Calculated properties

Task: estimate the PBE result for InBPSb [Pmm2] (remark: without LO-TO splitting).
Answer: top zone-centre optical mode 745 cm-1

Task: estimate the PBE+D3(BJ) result for BiAlSe3 [R3c] (remark: without LO-TO splitting).
Answer: top zone-centre optical mode 292 cm-1

Task: estimate the r2SCAN result for CaSnO₃ [Pm-3m] (keeping the CaTiO₃ lattice) (remark: without LO-TO splitting).
Answer: top zone-centre optical mode 961 cm-1

Task: estimate the PET-OMat-S (machine-learned potential) result for Hf2WC3 [I4/mmm] (remark: without LO-TO splitting).
Answer: top zone-centre optical mode 675 cm-1

Task: estimate the PBE result for zabuyelite (Li₂CO₃) [C2/c] (-2.25% (100) biaxial strain, out-of-plane dimension fixed) (remark: without LO-TO splitting).
Answer: top zone-centre optical mode 1470 cm-1
When unstrained Li2CO3 (C2/c) is measured, the highest zone-centre phonon is 1468 cm⁻¹ (powder, ATR infrared spectroscopy).

Q: What does PBEsol give for ordered Ga₀.₅Al₀.₅N [P3m1] ((0001)-plane biaxial strain: -2%) (remark: without LO-TO splitting)?
A: The top zone-centre optical mode is 718 cm-1.

Task: estimate the PBEsol result for Cs₃BrI₂ [P4/mmm] (remark: without LO-TO splitting).
Answer: top zone-centre optical mode 88 cm-1

Q: What does PET-MAD-S 1.6 (machine-learned potential) give for Sc₅YN₆ [C2/m] (remark: without LO-TO splitting)?
A: The top zone-centre optical mode is 652 cm-1.

Task: estimate the PET-MAD-S 1.6 (machine-learned potential) result for InAl₂P₂As [Imm2] (remark: without LO-TO splitting).
Answer: top zone-centre optical mode 414 cm-1

Task: estimate the PET-MAD-S 1.6 (machine-learned potential) result for TiNbSi2 [Immm] (-2.4% uniaxial strain along [010]) (remark: without LO-TO splitting).
Answer: top zone-centre optical mode 368 cm-1

Task: estimate the MACE-MPA-0 (machine-learned potential) result for Ba₂RuSnO₆ [P4/mmm] (remark: without LO-TO splitting).
Answer: top zone-centre optical mode 615 cm-1

Task: estimate the PET-OMAD-S (machine-learned potential) result for zinc-blende GaBi [F-43m] (remark: without LO-TO splitting).
Answer: top zone-centre optical mode 173 cm-1